| Formula | Symmetry | Case | Theory | Remark | Atomic volume [Å³ per atom] | measured |
|---|---|---|---|---|---|---|
| rhombohedral Ti3O | R-3c | - | GFN1-xTB (tight binding) | - | 14.0 | Ti3O (P-31c): volume = 13.72 Å³/atom (diffraction) |
| monoclinic CsAgO2 | C2/c | - | MS2 | - | 24.6 | - |
| rock-salt cesium fluoride | Fm-3m | +1.6% uniaxial strain along [001] | r²SCAN | - | 27.5 | unstrained CsF (Fm-3m): volume = 27.11 Å³/atom (diffraction) |
| cubic Sc2ZnIn | Fm-3m | - | LAK | - | 21.5 | - |
| tetragonal Zr2AgZn | P4/mmm | - | SOGGA | - | 18.3 | - |
| hexagonal Ba3SrGa4Si4 | P-6m2 | -2.25% uniaxial strain along [0001] | LDA | - | 24.2 | - |
| orthorhombic Mg2Cd2SeS3 | Imm2 | - | PET-OMAD-S (machine-learned potential) | - | 19.4 | - |
| rhombohedral BaTiO3 | R3m | +1.6% biaxial strain in the (11-20) plane | LDA | - | 12.7 | unstrained BaTiO3 (R3m): volume = 12.84 Å³/atom (diffraction) |
| CdCo2P2 | I4/mmm | -0.75% biaxial strain in the (100) plane | r²SCAN+SOC | - | 13.1 | - |
| Ag3CuIn2 | Pm | - | LDA | - | 17.0 | - |
| monoclinic K2Na2ThS4 | C2/m | - | r²SCAN+D4+SOC | - | 29.7 | - |
| hexagonal Sc3AgAl3Ge2 | P-62m | - | PBEsol | - | 17.6 | - |
| tetragonal AgCoP | P4/nmm | - | SOGGA | - | 13.2 | - |
| rhombohedral Sn4S7Se | R3m | at 3 GPa | PET-OMat-S (machine-learned potential) | - | 23.1 | - |
| trigonal WSn2S2Se4 | P3m1 | - | rVV10 | - | 24.2 | - |
| AlInSbBi | Pmm2 | -0.8% biaxial strain in the (010) plane | HSE06 | - | 33.1 | - |
| tetragonal barium trisulfide (BaS3) | P-42_1m | +1% biaxial strain in the (001) plane | vdW-DF-C09 | - | 24.3 | unstrained BaS3 (P21212): volume = 24.16 Å³/atom (diffraction) |
| orthorhombic TiPS | Immm | - | r²SCAN+rVV10 | - | 15.3 | - |
| tetragonal CuLa2N2 | I4/mmm | - | optB86b-vdW | - | 17.2 | - |
| wurtzite aluminum arsenide | - | at 4 GPa | GFN1-xTB (tight binding) | - | 20.6 | AlAs (F-43m) at ambient pressure: volume = 22.67 Å³/atom (diffraction) |
| SrMgZn2Al2 | P-3m1 | - | PBEsol | - | 20.9 | - |
| InAl2P3 | I-4m2 | - | GFN1-xTB (tight binding) | - | 23.1 | - |
| ZrAuCu | P-6m2 | - | r²SCAN | - | 16.9 | - |
| RbScS2O8 | P-3m1 | - | PBEsol | - | 15.9 | - |
| hexagonal Mg4IrRhGe2 | P-6m2 | - | r²SCAN+SOC | - | 17.3 | - |
| monoclinic Tl3TeCl | C2/m | - | rVV10 | - | 35.7 | - |
| orthorhombic YMnNiGe2 | F222 | - | HSE06 | doubtful | 17.2 | - |
| TiW | P4/nmm | - | PET-OMAD-S (machine-learned potential) | - | 15.9 | - |
| Mo4AlSiN2 | P-6m2 | - | PBEsol | - | 12.4 | - |
| hexagonal cobalt monoboride (CoB) | P-6m2 | - | HSE06 | - | 8.0 | CoB (Pnma): volume = 7.86 Å³/atom (diffraction) |
| chalcopyrite zinc silicon nitride | - | -0.5% biaxial strain in the (001) plane | PBEsol | - | 10.2 | - |
| orthorhombic AsPO4 | Cmcm | - | OFR2 | - | 12.8 | AsPO4 (Pnma): volume = 12.71 Å³/atom (diffraction) |